Simulation summary

* MnFe₃Co₃Pt [Pmm2, No. 25], +0.8% biaxial strain parallel to (010): BEEF-vdW V/N 12.5 Å^3/atom
* Co3RuAl2 [Cm]: HISS (remark: doubtful: the cell isn't fully relaxed) computed bandgap energy 0.00 eV
* Ba₃Sr₂CaPd₃Ag₃ [C2, No. 5], +2% biaxial strain parallel to (100): TM computed bandgap energy 0.00 eV
* NbW₆Al [P4/mmm, No. 123]: PBEsol electronic DOS in a window of about ±0.2 eV centered on the Fermi energy 0.732 states/eV per atom
* C₂H₅Cl [P2₁/c, No. 14]: r2SCAN+D4 V/N 10.3 Å^3/atom; vs observed: volume = 11.05 Å³/atom (120 K, diffraction)
* TlNbOBr4 [C2], +1.6% biaxial strain in the (010) plane, other dimensions held: r2SCAN+rVV10 hole effective mass m_h* harmonically averaged over directions 0.610 m0, strain energy per atom 1.548 meV/atom, average in-plane normal stress (+ tensile, − compressive) 0.643 GPa
* rhombohedral elemental sulfur: optPBE-vdW strong-absorption onset (α = 10 μm⁻¹) 2.801 eV, reflectance at 589 nm 23.14 %, RI at 589 nm 2.854, extinction coefficient at 589 nm 0.015, RI at 193 nm 1.793, extinction coefficient at 193 nm 0.460; vs observed: S (Fddd): refractive index = 2.038 (native sulphur)
* SmFe₂C₂ [I4/mmm, No. 139], -1.5% biaxial strain parallel to (100): MACE-MPA-0 (machine-learned potential) V/N 11.5 Å^3/atom
* Ge2PbS3 [P-3m1]: PET-OMAD-S (machine-learned potential) lowest ω_opt(Γ) (< 0 if imaginary) -62.93 1/cm
* AgFe₄MnSe₈ [F4̄3m, No. 216]: PBEsol+DMFT (remark: not the ground state) largest local d moment surviving at long times in the paramagnet 4.181 μB, largest instantaneous d-shell moment m_inst 4.265 μB
* TaNbTe₄ [R3m, No. 160]: r2SCAN+D3(BJ) compression modulus 38 GPa
* Ca₄Ni₄Ga [C2/m, No. 12]: r2SCAN+rVV10 electronic DOS in a window of about ±0.2 eV centered on the Fermi energy 0.507 states/eV per atom
* Pb₅SnSe₃S₃ [P4/mmm, No. 123]: PBEsol V/N 26.7 Å^3/atom
* GeSeS [P4/mbm, No. 127]: SevenNet-l3i5 (machine-learned potential) compression modulus 64 GPa
* Rb₂AgCoCl₆ [P3̄m1, No. 164]: LDA V/N 24.3 Å^3/atom
* Zr3VCN3 [P4/mmm]: LDA (remark: not the ground state) magnetic moment per atom 0.12 μB per atom